{"compound": "Ti5Pt5Ge2Si3", "space_group": "Imm2", "method": "DFT-r2SCAN", "cell parameter a [Å]": 4.169, "lattice parameter b [Å]": 20.85, "length of lattice vector c [Å]": 5.902}
{"compound": "tetragonal zirconia (ZrO2)", "space_group": "P42/nmc", "system": "substitutional lutetium impurity at the zirconium site (Lu_Zr), 1/8 substitution", "method": "DFT-r2SCAN", "cell parameter a [Å]": 3.633, "length of lattice vector c [Å]": 5.194, "mean distance between the dopant and its 4 nearest neighbours [Å]": 2.237, "atomic volume change ΔΩ/Ω0 [%]": 1.048}
{"compound": "TaMoN", "space_group": "P4/nmm", "system": "Sb substituting for Mo, 25% Sb", "method": "DFT-r2SCAN", "cell parameter a [Å]": 3.010, "length of lattice vector c [Å]": 8.650, "mean dopant–nearest-neighbour distance [Å]": 2.773, "atomic volume change ΔΩ/Ω0 [%]": 5.930}
{"compound": "L10 AuCu", "system": "substitutional vanadium impurity at the copper site, 1/16 substitution", "method": "DFT-r2SCAN", "cell parameter a [Å]": 2.862, "length of lattice vector c [Å]": 3.579, "mean distance between the dopant and its 12 nearest neighbours [Å]": 2.770, "atomic volume change ΔΩ/Ω0 [%]": 0.903}
{"compound": "GdCrO3", "space_group": "Pnma", "method": "DFT-PBEsol", "remark": "not the ground state", "cell parameter a [Å]": 5.521, "lattice parameter b [Å]": 7.555, "length of lattice vector c [Å]": 5.265, "experimental value": "a = 5.508, b = 7.615, c = 5.325 Å (polycrystal, 295 K, powder X-ray diffraction, on the paper's own axes)"}
{"compound": "monoclinic PtCuTe4", "space_group": "P2/m", "method": "DFT-r2SCAN", "cell parameter a [Å]": 5.314, "lattice parameter b [Å]": 3.996, "length of lattice vector c [Å]": 7.110}
{"compound": "Cd3HgSeTe3", "space_group": "P1", "system": "Sb substituting for Te (site 1 of 3), 1 in 12", "method": "DFT-r2SCAN", "cell parameter a [Å]": 4.554, "lattice parameter b [Å]": 7.899, "length of lattice vector c [Å]": 7.933, "mean distance between the dopant and its 4 nearest neighbours [Å]": 2.753, "atomic volume change ΔΩ/Ω0 [%]": -0.261}
{"compound": "orthorhombic In3Sn5", "space_group": "Pmmm", "method": "DFT-r2SCAN", "cell parameter a [Å]": 4.455, "lattice parameter b [Å]": 4.737, "length of lattice vector c [Å]": 10.21}
{"compound": "stannite Cu2HgSiTe4", "space_group": "I-42m", "system": "substitutional bismuth impurity at the copper site (Bi_Cu), 1/8 substitution", "method": "DFT-r2SCAN", "cell parameter a [Å]": 6.381, "length of lattice vector c [Å]": 11.58, "mean distance between the dopant and its 4 nearest neighbours [Å]": 3.039, "atomic volume change ΔΩ/Ω0 [%]": 5.176}
{"compound": "Sc2AsTe", "space_group": "P63/mmc", "method": "DFT-r2SCAN", "cell parameter a [Å]": 3.976, "length of lattice vector c [Å]": 13.35, "mass density [g/cc]": 5.315, "average distance from each atom to its closest neighbor [Å]": 2.775, "minimum nearest-neighbour distance [Å]": 2.706}
{"compound": "Y3Sc2In2N7", "space_group": "Imm2", "system": "Cd substituting for In (site 2 of 2), 1 in 4", "method": "DFT-r2SCAN", "cell parameter a [Å]": 3.354, "lattice parameter b [Å]": 4.760, "length of lattice vector c [Å]": 23.19, "mean distance between the dopant and its 6 nearest neighbours [Å]": 2.397, "atomic volume change ΔΩ/Ω0 [%]": 0.455}
{"compound": "MoSi2-type Au2Al", "space_group": "I4/mmm", "system": "substitutional cobalt impurity at the aluminum site (Co_Al), 1/9 substitution", "method": "DFT-r2SCAN", "cell parameter a [Å]": 3.300, "length of lattice vector c [Å]": 8.981, "mean distance between the dopant and its 14 nearest neighbours [Å]": 2.923, "atomic volume change ΔΩ/Ω0 [%]": -0.444}
{"compound": "cubic HfFe5", "space_group": "F-43m", "method": "DFT-PBEsol", "cell parameter a [Å]": 6.695}
{"compound": "tetragonal Sr8ZnBi5", "space_group": "I-4", "method": "DFT-r2SCAN", "cell parameter a [Å]": 10.17, "length of lattice vector c [Å]": 10.17}
{"compound": "tetragonal Li2AlBS4", "space_group": "I-4", "system": "substitutional silicon impurity at the boron site (Si_B), 1/8 substitution", "method": "DFT-r2SCAN", "cell parameter a [Å]": 5.492, "length of lattice vector c [Å]": 9.340}
{"compound": "hexagonal CoNi2InSb", "space_group": "P-6m2", "system": "substitutional cadmium impurity at the indium site (Cd_In), 1/6 substitution", "method": "DFT-PBEsol", "cell parameter a [Å]": 4.124, "length of lattice vector c [Å]": 5.122, "mean distance between the dopant and its 8 nearest neighbours [Å]": 2.702, "atomic volume change ΔΩ/Ω0 [%]": 0.023}